Simulation summary

## CsAlSnSe3 (Cmc2_1, no. 36)
DFT (PBE) results
formation energy from the elements: -0.88 eV atom⁻¹

## Na2MnCl6 (R-3, no. 148)
r²SCAN+rVV10 results
formation energy from the elements: -1.63 eV atom⁻¹

## NaLi3(SO4)2 (C2, no. 5)
HSE06 hybrid DFT results
formation energy from the elements: -1.92 eV atom⁻¹

## NaEu2Cl6 (P-3, no. 147)
r2SCAN meta-GGA results
formation energy from the elements: -2.52 eV atom⁻¹

## lanthanum nickel dicarbide (Amm2, no. 38)
r2SCAN meta-GGA results
formation energy from the elements: -0.34 eV atom⁻¹

## cadmium metatantalate (P2_1/c, no. 14)
DFT (PBE) results
formation energy from the elements: -2.45 eV atom⁻¹

## phosphoryl nitride (Pca2_1, no. 29)
r²SCAN+rVV10 results
formation energy from the elements: -1.09 eV atom⁻¹
lab value: PON (alloy, I-42d): formation enthalpy = -371.7 kJ/mol, or -1.284 eV/atom (298 K, high-temperature solution calorimetry in sodium molybdate melt)

## SbIF8 (P-1, no. 2)
r²SCAN+rVV10 results
formation energy from the elements: -2.08 eV atom⁻¹

## Zn2Ni3Co2Se7 (C2)
r2SCAN meta-GGA results
formation energy from the elements: -0.41 eV atom⁻¹

## Zn2FeO3 (P21)
r²SCAN+U results
formation energy from the elements: -1.59 eV atom⁻¹

## SrNiSn3 (I4mm, no. 107)
DFT (PBE) results
formation energy from the elements: -0.43 eV atom⁻¹

## Bi2AuO2I3 (P4/nmm)
r²SCAN+rVV10 results
formation energy from the elements: -0.79 eV atom⁻¹

## DyAlGe (Cmcm, no. 63)
DFT (PBE) results
formation energy from the elements: -0.66 eV atom⁻¹

## Ni3BP (Pnma, no. 62)
r2SCAN meta-GGA results
formation energy from the elements: -0.23 eV atom⁻¹

## MnV2N3 (P-62m, no. 189), nonmagnetic calculation
r2SCAN meta-GGA results
formation energy from the elements: -0.90 eV atom⁻¹

## Cr3V16O18F2 (P-1, no. 2)
r²SCAN+U results
formation energy from the elements: -2.10 eV atom⁻¹

## lithium fluorosulfate (R-3, no. 148)
r²SCAN+rVV10 results
formation energy from the elements: -1.94 eV atom⁻¹

## K2Pb2O3 (I2_13, no. 199)
HSE06 hybrid DFT results
formation energy from the elements: -1.23 eV atom⁻¹

## HfNi4Be4 (P4_2/nmc, no. 137)
r2SCAN meta-GGA results
formation energy from the elements: -0.28 eV atom⁻¹

## LaNi4Pd (Cmmm, no. 65)
DFT (PBE) results
formation energy from the elements: -0.35 eV atom⁻¹

## CsMg4Sn2 (R-3m, no. 166)
r2SCAN meta-GGA results
formation energy from the elements: -0.22 eV atom⁻¹

## Sm2CuFeO6 (P2_1/c, no. 14)
HSE06 hybrid DFT results
formation energy from the elements: -2.37 eV atom⁻¹

## LiYS2 (Cmmm)
HSE06 hybrid DFT results
formation energy from the elements: -2.03 eV atom⁻¹

## LiMn2ZnN (P4/mmm, no. 123)
r2SCAN meta-GGA results
formation energy from the elements: -0.42 eV atom⁻¹